Computed values

| compound | symmetry | case | measured | functional | remark | result |
|---|---|---|---|---|---|---|
| HgNa$_{4}$O$_{3}$ | No. 15 | - | - | DFT-HSE06 | - | formation energy -1.07 eV/atom |
| Li5GeAs3 | C2/c | - | - | DFT-r2SCAN | - | bulk modulus 36 GPa |
| B$_{3}$HfNb | No. 63 | - | - | DFT-PBEsol | - | bulk modulus 270 GPa |
| InLiO$_{2}$ | No. 141 | - | band gap 4.0 eV (tetragonal, powder, UV-vis diffuse reflectance) | DFT-HSE06 | - | theoretical band gap 3.40 eV |
| BaMn2V2O8 | I41/acd | (101) surface | - | r2SCAN+U | - | adsorption energy of H2O on a metal or metalloid ion -1.02 eV; adsorption energy of NH3 on a metal or metalloid ion -1.08 eV; adsorption energy of H2O on a metal or metalloid ion less that of NH3 0.06 eV |
| Cu1 Ru1 Sc2(103) surface | P4/mmm, tetragonal | - | - | r2SCAN+rVV10 | - | work function 3.73 eV |
| chalcopyrite GeMgP$_{2}$ | - | Ga substituting for Ge | - | the study of a defect in DD-RSH-CAM (with r2SCAN's lattice and size correction) | - | defect's donor level by DD-RSH-CAM, below the conduction-band bottom 1.95 eV; defect's acceptor level by DD-RSH-CAM, above the valence-band top 0.29 eV; defect's deepest level by DD-RSH-CAM, from the nearer band edge 0.29 eV |
| Au$_{2}$Cd$_{3}$K | No. 12 | - | - | DFT (LDA) | - | formation energy -0.17 eV/atom |
| C$_{3}$GaNd$_{3}$ | No. 176 | - | - | r2SCAN+D4 | - | formation energy -0.20 eV/atom |
| Cu2 Nd1 Si2 | I4/mmm, tetragonal | - | - | DFT-r2SCAN | 4f levels left out | theoretical band gap 0.00 eV |
| Ge2 Ru1 Tb2 | C2/m, monoclinic | - | - | DFT-r2SCAN | 4f moments left out | magnetic moment 0.00 μB/atom |
| AsCuTe | No. 62 | (010)-oriented surface | - | r2SCAN+rVV10 | - | work function 5.00 eV |
| Gd2NiRu3 | P63/mmc | - | - | DFT-r2SCAN | - | volume 17.3 Å³/atom |
| 2H-AlAuO$_{2}$ | - | - | - | r2SCAN+U+rVV10 | - | bulk modulus 201 GPa |
| AsO$_{3}$Tl | No. 148 | - | - | DFT-r2SCAN | - | volume 16.8 Å³/atom |
| Ga4GeSb2Te | I-4 | neutral Ga vacancy, Ga-rich | - | r2SCAN+rVV10 | - | formation energy 2.23 eV |
| In$_{2}$LiRh | No. 225 | (210)-oriented surface | - | DFT-PBEsol | - | surface energy 1.20 J/m2 |
| BaCu$_{3}$O$_{4}$ | No. 65 | - | - | r2SCAN+U, with HSE06's ε∞ | - | static dielectric constant 9.3 |
| thortveitite-type O$_{7}$Sc$_{2}$Si$_{2}$ | - | - | - | DFT-HSE06 | - | magnetic moment 0.00 μB/atom |
| Na2FeF5 | C2/c | - | - | DFT-HSE06 | - | theoretical band gap 5.01 eV |
| LaNi2P2 | I4/mmm | - | - | DFT-r2SCAN | - | density 6.60 g/cm³; energy above competing phases 14 meV/atom; cohesive energy 5.06 eV/atom; states at Fermi level 0.61 per eV per atom |
| Bi$_{2}$CaMg$_{2}$ | No. 164 | (10$\bar{1}$1)-oriented surface | - | DFT-r2SCAN | - | surface energy 0.41 J/m2 |
| GaO$_{3}$Si | No. 15 | - | - | DFT-HSE06 | - | theoretical band gap 4.23 eV |
| Sr3MnRuO7 | Cmcm | - | - | DFT-r2SCAN | - | bulk modulus 131 GPa |
| AgBaTbTe$_{3}$ | No. 63 | (011)-oriented surface | - | DFT-r2SCAN | 4f levels left out | ionization potential 4.96 eV |
| In7GaSb8 | F-43m | - | - | r2SCAN+rVV10 | - | volume 33.9 Å³/atom |
| Al10 Ce1 Fe2(010) surface | Cmcm, orthorhombic | - | - | DFT-r2SCAN | - | work function 4.45 eV |
| O4SbSm | P21/c, monoclinic | - | - | DFT-HSE06 | 4f levels left out | theoretical least direct gap 4.23 eV; theoretical band gap with spin-orbit coupling 4.20 eV |
| Ba$_{3}$Bi$_{3}$Sc | No. 64 | Pb substituting for Bi | - | the study of a defect (r2SCAN+rVV10, against HSE06's band edges, with one trapped carrier's self-interaction removed) | - | defect's formation energy in mid-gap, under the growth that favours it 0.69 eV; defect's formation energy in mid-gap on its cheapest site, under the growth that favours it 0.69 eV |
| Al$_{7}$In$_{6}$ | No. 166 | - | - | DFT-r2SCAN | - | volume 20.9 Å³/atom |
| MAB phase Mn2AlB2 | Cmmm | (041) surface | - | DFT-r2SCAN | - | surface energy 1.85 J/m2 |
| yttrium aluminum garnet (Al$_{5}$O$_{12}$Y$_{3}$) | - | - | - | r2SCAN+U, at the ground state's structure | - | estimated depth of Ce³⁺'s 5d level below the conduction band 0.67 eV |